| formula | symmetry | case | experimental value | method | remark | result |
|---|---|---|---|---|---|---|
| monoclinic ScSb₂Se₂S₂Br | C2/m | +2% [010] uniaxial strain, lateral dimensions fixed | - | r2SCAN+rVV10 | - | calculated smallest direct gap 1.541 eV |
| rhombohedral Co₂NiGe₂ | R3m | at p = 12 GPa | - | PBEsol | - | lowest optical phonon at the zone centre (negative if imaginary) 155.1 cm⁻¹ |
| tetragonal Mg₂AuAg | I4̄m2 | - | - | LAK | - | volume 18.5 Å³ per atom |
| trigonal Cu₂ZrP₂ | P3̄m1 | +3% uniaxial strain parallel to [0001] | - | PBEsol | without LO-TO splitting | top optical phonon 344 cm⁻¹ |
| hexagonal TaSnSe₂ | P6̄m2 | - | - | LAK | - | energy of formation -0.59 eV per atom |
| tetragonal BaAuZn₂Sn | I4mm | - | - | PBEsol | - | energy of formation -0.47 eV per atom |
| CaHOF | Pmn21 | - | - | PBEsol | - | calculated band gap 5.12 eV |
| trigonal AlAsGeSe | P3m1 | constrained to the AlAsSiSe lattice | - | HSE06+D3 | - | calculated band gap 1.50 eV |
| half-Heusler ZrIrAs | - | - | - | RPA@r2SCAN | - | energy of formation -0.98 eV per atom |
| triclinic PdSe₂Br₆ | P1̄ | at p = 4 GPa | - | TASK | - | calculated band gap 1.10 eV |
| orthorhombic ordered Ga₀.₄Al₀.₆As | Imm2 | - | - | r²SCAN | - | calculated band gap 1.75 eV |
| orthorhombic Ba₃SrZnAu | Pmm2 | - | - | PBEsol | - | density of states within about 0.4 eV of the Fermi level 1.182 states/eV per atom; highest zone-centre vibration of the computed cell 103.2 cm⁻¹ |
| orthorhombic ordered Sn₀.₄Si₀.₂Ge₀.₄ | Imm2 | - | - | r²SCAN | - | density of states within about 0.4 eV of the Fermi level 0.069 states/eV per atom; highest zone-centre vibration of the computed cell 361.9 cm⁻¹; energy of mixing from Sn2Si3 and Sn2Ge3 in the Imm2 structure 1.447 meV/atom |
| tetragonal Co₂MnAl | P4/mmm | - | - | r²SCAN | - | lowest optical phonon at the zone centre (negative if imaginary) 187.0 cm⁻¹ |
| LiCu3 | Pm-3m | - | - | PBEsol | - | lowest optical phonon at the zone centre (negative if imaginary) 174.4 cm⁻¹ |
| Hf2InC MAX phase | P63/mmc | at 8 GPa | Hf2InC (P63/mmc) at ambient pressure: resistivity 20 μΩ cm (polycrystal, 295 K) | PBEsol | - | resistivity from phonons at 300 K (in the basal plane) 8.160 μΩ cm; resistivity from phonons at 300 K (along c) 37.93 μΩ cm; electron-phonon coupling constant λ 0.155; electrons' mean free path at 300 K 17.31 nm |
| tetragonal BaZrPt | P4/nmm | - | - | r2SCAN+SOC | - | volume 28.7 Å³ per atom |
| rhombohedral CdIn₂SiO₆ | R3̄ | - | - | LDA | - | energy of formation -2.02 eV per atom |
| monoclinic Sc₆InGa₂S₃ | C2/m | - | - | MACE-MPA-0 (machine-learned potential) | - | shear modulus (Hill average) 45.27 GPa; Young's modulus (Hill average) 115.5 GPa; highest zone-centre vibration of the computed cell 335.1 cm⁻¹; energy of mixing from Sc2InS and Sc2GaS in the R-3m structure 17.34 meV/atom; Poisson's ratio (Hill average) 0.276; longitudinal speed of sound in a polycrystal 5.825 km/s |
| monoclinic Ca₃Cd₂Sb₄ | C2/m | - | - | PBEsol | - | energy of formation -0.68 eV per atom |
| Ti2VSi3 | Amm2 | at 4 GPa | - | PET-OMat-S (machine-learned potential) | - | lowest optical phonon at the zone centre (negative if imaginary) 157.9 cm⁻¹ |
| NaCl-type ScP | - | - | formation enthalpy -343 kJ/mol (298 K, Knudsen effusion at 1767-2209 K) | MS2 | - | energy of formation -1.63 eV per atom |
| cubic Sc₆TaSbO₂ | Fm3̄m | - | - | WC | - | density of states within about 0.2 eV of the Fermi level 1.211 states/eV per atom |
| tetragonal Ba₂Zn₂AsSbF₂ | P4mm | -0.5% uniaxial strain parallel to [100] | - | HSE06 | - | calculated smallest direct gap 0.556 eV; energy relative to the unstrained cell 0.154 meV/atom; uniaxial stress, positive in tension -0.432 GPa |